Computed values

When Fe4Cu3NdO12 (Im-3) is measured, the volume is 10.06 Å³/atom (100 K, diffraction). r²SCAN+U predicts that A-site-ordered perovskite Fe4Cu3NdO12 has a cell volume per atom of 10.1 A^3/atom.